When Ba(IO3)2 (space group C2/c) is calculated with HSE06, the calculated band-gap energy is 5.10 eV.
We ran r2SCAN on rhombohedral titanium molybdenum carbide (TiMoC₂) (space group No. 166) and found that its volume per atom is 10.2 Å^3/atom.
When tetragonal ordered CuGa₀.₅Al₀.₅Te₂ (space group No. 82) is calculated with r2SCAN, the calculated band-gap energy is 0.96 eV. When CuGa0.5Al0.5Te2 (alloy, I-42d) is measured, the band gap is 1.42 eV (nanostructure).
When monoclinic KMgSbTe₃ (space group No. 11) is calculated with r²SCAN+rVV10, the bulk modulus is 18 GPa.